First-principles data

HSE run on BaCaAs2 in P-6m2, Si substituting for As, 1 in 16 (remark: doubtful: the moment doesn't fit the electron count, so bands are partly filled on this k-mesh) finished: calculated gap between filled and empty levels = 0.000 eV, net spin moment of the cell = 1.498 μB, largest spin moment on one atom = 0.197 μB
GGA-PBEsol run on GaZnAg6 in P4/mmm finished: density of states within about 0.4 eV of the Fermi level = 0.291 states/eV per atom
r²SCAN50+SOC run on AlIn2P2As in Cm, O_{i} (q = 0), 36-site supercell finished: calculated widest gap near the Fermi level = 3.924 eV, calculated gap between filled and empty levels = 3.924 eV
HSE run on BiYK2S4 in P2/m, Y_{K} (q = 0) (site 2 of 2), 32-site supercell (remark: doubtful) finished: net spin moment of the cell = 0.000 μB, largest spin moment on one atom = 0.000 μB
LDA+SOC run on GaPd2Sr2 in Immm finished: density of states within about 0.2 eV of the Fermi level = 0.504 states/eV per atom
HSE run on Fe5O8, (110) film, about 10 Å thick finished: ionization potential = 5.58 eV
r²SCAN run on Mn2CuAs2O8 in P-1, (001) surface, 18.5 Å film finished: ionization potential = 5.75 eV
HISS run on arsenic(III) telluride in C2/m finished: calculated band gap = 0.48 eV [lab value: As2Te3 (monoclinic, C2/m): band gap = 1.0 eV (0 K)]
GGA-PBEsol run on GaHfSc2, slab model of the (110) surface, slab thickness of about 9 Å, surface indexed in the ordered cell finished: density of states within about 0.2 eV of the Fermi level = 1.242 states/eV per atom
TASK run on CsRbPuO2Br4 in Cm finished: magnetic moment = 0.22 μB/atom
optB88-vdW run on Ag3NO3Se in R3c, Br substituting for O, 1 in 12 (remark: doubtful: it includes the strain energy of another functional's geometry) finished: substitution energy = 0.27 eV
HSE run on RhLaP in I4_1md (remark: doubtful: it includes the strain energy of another functional's geometry) finished: formation energy = -1.47 eV/atom
GGA-PBEsol run on C in P6/mmm, sheet, 1 layer (remark: doubtful) finished: work function = 4.30 eV [lab value: C (graphene, P63/mmc): work function = 4.6 eV (monolayer)]
GGA-PBEsol run on K4GaBr5 in I4, neutral Br vacancy (5-fold site), 30-atom cell, from the pure elements finished: formation energy = 3.63 eV
r²SCAN+D3(BJ)-ATM run on tungsten dinitride in Fd-3m, Mo_{W}, 1 in every 8 substituted finished: substitution energy = 0.61 eV
GGA-PBEsol run on Pt3SnSSe7 in P3m1, O_{i} (q = 0), 48-site supercell finished: density of states within about 0.4 eV of the Fermi level = 0.169 states/eV per atom
SCAN run on NiRhNb6 in Pm-3 finished: density of states within about 0.4 eV of the Fermi level = 0.872 states/eV per atom
r²SCAN run on scandium monosilicate in I4_1/amd, v_{Si} (q = 0), 32-site supercell finished: mean outward shift of the defect site's first shell of neighbours = 0.151 Å, largest shift of a host atom = 0.595 Å
PET-OMat-S (machine-learned potential) run on RuNi2Cu2 in R-3m, (11-20) surface, 6.4 Å film finished: surface energy = 2.14 J/m2
GGA-PBEsol run on Cd2HgZn2Te5 in Cm, neutral Cd vacancy (site 2 of 2), 30-atom cell, from the pure elements (remark: doubtful: it relaxed to a cell whose proportions differ from the given one's by over 8%) finished: formation energy = 1.91 eV
r²SCAN run on GaPtS in P2_1 finished: shortest distance between two atoms = 2.356 Å
GGA-PBEsol run on Ge3C2 in Imm2 finished: volume = 13.6 Å³/atom
r²SCAN run on Hf2MnRh in Fm-3m, (110) surface, 4.5 Å film (remark: doubtful) finished: work function = 4.12 eV
HSE06+D3(BJ) run on TaZrHf2S8 in C2/m, v_{S} (q = 0) (next to 2 Hf and 1 Zr), 36-site supercell finished: density of states within about 0.4 eV of the Fermi level = 0.306 states/eV per atom
r²SCAN run on Cd2Rb2OSe2 in C2/m, v_{Cd} (q = 0), 28 atoms per supercell, pure elements as reference finished: formation energy = 3.85 eV
LDA run on Zn7S4Te3 in R3m, v_{S} (q = 0) (site 2 of 4), 42 atoms per supercell, pure elements as reference (remark: doubtful: it includes the strain energy of another functional's geometry) finished: formation energy = 4.35 eV
MACE-MPA-0 (machine-learned potential) run on VNb2ZrN4 in Imm2 finished: shear modulus (Hill average) = 137.5 GPa, Young's modulus (Hill average) = 352.0 GPa, Poisson's ratio (Hill average) = 0.280, longitudinal speed of sound in a polycrystal = 7.780 km/s, transverse speed of sound in a polycrystal = 4.301 km/s, elastic Debye temperature = 647.0 K
GGA-PBEsol run on MgSb2P2O10 in P1, C substituting for P (site 1 of 2), 1 in 6 (remark: doubtful: it relaxed to a cell whose proportions differ from the given one's by over 8%) finished: net spin moment of the cell = 1 μB, largest spin moment on one atom = 0.153 μB
TM run on VTi2CN2 in I4/mmm (remark: doubtful: it includes the strain energy of another functional's geometry) finished: formation energy = -1.39 eV/atom
r²SCAN+D3(BJ)-ATM run on roterbärite (BiPdCuSe3) finished: formation energy = -0.37 eV/atom
r²SCAN+D4 run on Zn3CdS2Se2 in R3m, v_{Zn} (q = 0) (next to 4 S), 32 atoms per supercell, pure elements as reference finished: formation energy = 4.39 eV
r²SCAN run on Pb2Pt5Hf in I4/mmm finished: formation energy = -0.30 eV/atom